First-principles data

1. Pd5In (space group R32): HSE06 ΔHf -0.44 eV/atom
2. AlB2-type zirconium diboride (space group P6/mmm, hexagonal), +1% biaxial strain parallel to (10-10): MACE-MPA-0 (machine-learned potential) strain-induced change in total energy 3.867 meV atom⁻¹, mean in-plane normal stress in the tension-positive convention 5.906 GPa
3. Ti4Ag (space group I4/mmm, tetragonal): SevenNet-l3i5 (machine-learned potential) ΔHf -0.04 eV/atom
4. CaTi2Pt2 (space group I4/mmm, tetragonal): r²SCAN DOS within ~0.2 eV of EF 0.572 states/eV per atom
5. NiSiP (space group F-43m, cubic), lattice parameters set to NiAlP values: LDA DOS within ~0.2 eV of EF 0.575 states/eV per atom, average Fermi velocity 5.310 10⁵ m/s, maximum site-projected spin moment 0.000 μ_B
6. In2Al2SbAs3 (space group Cm, monoclinic): PET-OMat-S+D3(BJ) (machine-learned potential) bulk elastic modulus 58 GPa
7. Al2S2Se (space group Immm, orthorhombic): r²SCAN average electron effective mass 0.51 mₑ
8. RbY2TlS4 (space group P-6m2, hexagonal): PET-OMat-S (machine-learned potential) (remark: without LO-TO splitting) highest Γ-point phonon frequency 298 1/cm
9. RuO2 (space group P42/mnm), +3% biaxial strain in the (110) plane, other dimensions held: HSE06 computed E_gap 0.00 eV [observed: unstrained RuO2 (rutile, P42/mnm): band gap 0 eV (metallic, no gap)]
10. CaCoS2O8 (space group C2/m): PBEsol maximum site-projected spin moment 2.543 μ_B
11. V2MnRu2Ir (space group I4/mmm, tetragonal): HSE06 (remark: not the ground state) DOS within ~0.4 eV of EF 0.343 states/eV per atom, spin polarization around the Fermi energy 74.18 %, maximum site-projected spin moment 4.286 μ_B
12. wurtzite ZnTe (space group P63mc), +1.5% uniaxial strain along [0001]: LDA volume per atom 26.9 Å3/atom [observed: unstrained ZnTe (P63mc): volume 27.59 Å³/atom (diffraction)]
13. Co10TiAl (space group Imm2, orthorhombic): r²SCAN (remark: doubtful) volume per atom 11.3 Å3/atom
14. Mg3BN3 (space group P4/mmm), +1% uniaxial strain along [001]: HSE06 computed minimum direct band gap 1.614 eV
15. TaNi2Si2 (space group I4/mmm, tetragonal): PBEsol bulk elastic modulus 218 GPa
16. Au4MnCu (space group P2/m, monoclinic): SevenNet-0 (machine-learned potential) volume per atom 16.5 Å3/atom
17. Be3Cd3S5Se (space group P3m1, trigonal): HSE06 computed minimum direct band gap 2.396 eV
18. Ga3Al2P2Bi3 (space group R3m, rhombohedral): PET-MAD-S 1.6 (machine-learned potential) modulus of rigidity (Hill average) 29.29 GPa, aggregate Young's modulus Y (VRH) 74.03 GPa, C11 92.10 GPa, C12 31.62 GPa, C13 28.67 GPa, C33 108.8 GPa
19. L12 PtPd3, -2% biaxial strain parallel to (001): LDA (remark: without LO-TO splitting) highest Γ-point phonon frequency 248 1/cm
20. RhCuGa2 (space group I-4m2): HSE06 ΔHf -0.53 eV/atom
21. Cs4TlF5 (space group I4, tetragonal): HSE06 computed minimum direct band gap 5.990 eV
22. TiMo5Sb2 (space group P-4m2, tetragonal): PBEsol ΔHf -0.12 eV/atom
23. ScAgS2 (space group P-42_1m, tetragonal): PET-OMAD-S (machine-learned potential) bulk elastic modulus 76 GPa
24. CaPb2Te3 (space group Immm): PBEsol (remark: without LO-TO splitting) highest Γ-point phonon frequency 165 1/cm
25. CuScSe2 (space group I-42d, tetragonal): PBEsol (remark: without LO-TO splitting) highest Γ-point phonon frequency 282 1/cm
26. MnFeIn2 (space group Fm-3m, cubic): r²SCAN mass per unit volume 8.207 g/cm3, mean distance to the closest neighbouring atom 2.818 Å, length of lattice vector a 6.507 Å, mean distance d_avg of the 8 nearest atoms from the In site 2.818 Å
27. Zn4SSe2Te (space group I-42m): HSE06 ΔHf -0.80 eV/atom
28. Ba2AuCu (space group R3m), +2.4% uniaxial strain along [1-100]: PBEsol DOS within ~0.2 eV of EF 0.672 states/eV per atom, average Fermi velocity 3.492 10⁵ m/s, strain-induced change in total energy 2.318 meV atom⁻¹, stress along the uniaxial loading direction (positive for tension) 0.855 GPa
29. Sn2ReMoS8 (space group P3m1, trigonal): optB88-vdW volume per atom 20.6 Å3/atom
30. CaWO4 (calcium tungstate) (space group P2/c, monoclinic), +1.6% biaxial strain parallel to (100): PBEsol lowest Γ-point phonon frequency excluding acoustic modes (imaginary reported as negative) 71.12 1/cm, mean clamped-ion dielectric constant 4.193, long-wavelength index of refraction (isotropic average) 2.048 [observed: unstrained CaWO4 (I41/a): electronic permittivity 3.5 (single crystal, along c); unstrained CaWO4 (scheelite, I41/a): refractive index 1.918 (at 589 nm)]
31. BaAuSi3 (space group I4mm, tetragonal): HSE06 ΔHf -0.36 eV/atom
32. LaCaCu2Ga2 (space group P-3m1, trigonal): r²SCAN volume per atom 21.5 Å3/atom